Calculated properties

| compound | symmetry | case | experiment | method | remark | result |
|---|---|---|---|---|---|---|
| tetragonal Ni2Al5 | I4/mmm | +2.4% strain along the [110] axis, no transverse cell relaxation | - | LDA | doubtful | E(ε) − E(0) 4.272 meV per atom |
| hexagonal ordered Ta0.5Nb0.5Co3 | P-6m2 | +1.5% strain along the [11-20] axis, no transverse cell relaxation | - | PBEsol | - | average DOS within approximately ±0.2 eV of the Fermi level 1.009 states/eV per atom |
| orthorhombic LuAlO3 | Imma | [100], [010] shear strain component = +3% | - | PET-OMat-S (machine-learned potential) | - | E(ε) − E(0) 2.938 meV per atom; τ 3.078 GPa |
| rhombohedral ordered Al0.5In0.5 | R-3m | - | - | PBE | - | atomic volume 22.3 Å³/atom |
| GeHgTe2 | R-3m | - | - | PBEsol | - | crystal density 8.375 g/cm^3; mean NN distance 2.945 Å; a-axis length 4.197 Å; c-axis lattice parameter 20.61 Å; average distance from the Ge site to its 6 nearest neighbors 2.919 Å |
| Rb2WCl6 | Fm-3m | - | highest zone-centre phonon = 348 cm⁻¹ (powder, Raman) | r²SCAN | without LO-TO splitting | top zone-centre optical mode 350 cm⁻¹ |
| Cu2Br3 | R-3c | - | - | PBE+D4 | - | magnetic moment per atom 0.16 Bohr magnetons per atom |
| BiCl3 | - | two-dimensional crystal | - | PBEsol | - | CBM depth below vacuum 4.33 eV |
| tetragonal ordered Al0.5Ga0.5As | P-4m2 | -1.6% isotropic strain within the (001) plane | - | PBEsol | doubtful | average ε_∞ 11.52; static refractive index n(0) averaged over directions 3.394 |
| ordered In0.5Ga0.5S | - | two-dimensional crystal, +0.5% in-plane biaxial strain | - | RPBE | - | average electron effective mass 0.23 m_e |
| trigonal ordered CuCl0.5Br0.5 | P3m1 | - | - | LDA | - | calculated bandgap energy 0.54 eV |
| zincblende ScN | - | - | ScN (Fm-3m): volume = 11.46 Å³/atom (diffraction) | PBEsol | - | atomic volume 14.2 Å³/atom |
| h-BN | P6_3/mmc | [11-20], [1-100] shear strain component = +2.25% | - | non-SCC DFTB+LJ (tight binding) | - | average electron effective mass 0.58 m_e |
| tetragonal Mn2GaAl2Ge | P4mm | +1.6% isotropic strain within the (001) plane | - | PBEsol | - | magnetic moment per atom 0.65 Bohr magnetons per atom |
| cubic ordered Rb0.5Li0.5TaO3 | Fm-3m | - | - | AM05 | - | atomic volume 12.6 Å³/atom |
| tetragonal YPbPO | P4/mmm | - | - | r²SCAN | - | average DOS within approximately ±0.2 eV of the Fermi level 0.174 states/eV per atom; ⟨v_F⟩ 5.524 10⁵ m/s |
| ordered Bi2Te1.5Se1.5 | - | two-dimensional crystal, +0.75% in-plane biaxial strain | - | HSE06@PBE | - | IP 5.97 eV |
| monoclinic Nb2Se3 | P2_1/m | -1.5% isotropic strain within the (001) plane | - | SevenNet-0 (machine-learned potential) | - | E(ε) − E(0) 3.442 meV per atom; ⟨σ_∥⟩ (tension positive) -1.802 GPa |
| monoclinic Ru2Rh | C2/c | -2.4% uniaxial deformation along [001] | - | LDA | - | average DOS within approximately ±0.2 eV of the Fermi level 0.821 states/eV per atom; E(ε) − E(0) 11.60 meV per atom; uniaxial stress (+ tensile, − compressive) -11.48 GPa |
| orthorhombic MnNiSSe | Pmc2_1 | +1% uniaxial deformation along [100] | - | LDA | - | magnetic moment per atom 0.76 Bohr magnetons per atom |
| orthorhombic YRe2SiC | Cmcm | +1.5% uniaxial deformation along [100] | - | PBEsol | - | a-axis length 3.973 Å; lattice parameter b 10.75 Å; c-axis lattice parameter 7.193 Å; crystal density 10.84 g/cm^3; mean NN distance 2.191 Å; shortest C–neighbor distance in the first coordination shell 1.929 Å |
| orthorhombic YSc2In2N5 | Imm2 | - | - | PBEsol | - | lowest zone-center optical phonon frequency (negative if imaginary) 100.5 cm⁻¹ |
| L21 Ni2MnGa | - | +1.5% uniaxial deformation along [111] | unstrained Ni2MnGa (L2_1, Fm-3m): ordered moment = 2.74 μB (for Mn, extrapolated to 0 K, polarised neutron scattering) | PBE | - | average DOS within approximately ±0.2 eV of the Fermi level 0.680 states/eV per atom; ⟨v_F⟩ 4.221 10⁵ m/s; electron spin polarization in an energy window around E_F -33.32 %; maximum local spin moment 3.235 μ_B |
| rhombohedral PbFe2TiO6 | R3 | - | - | PBEsol | - | calculated bandgap energy 0.69 eV |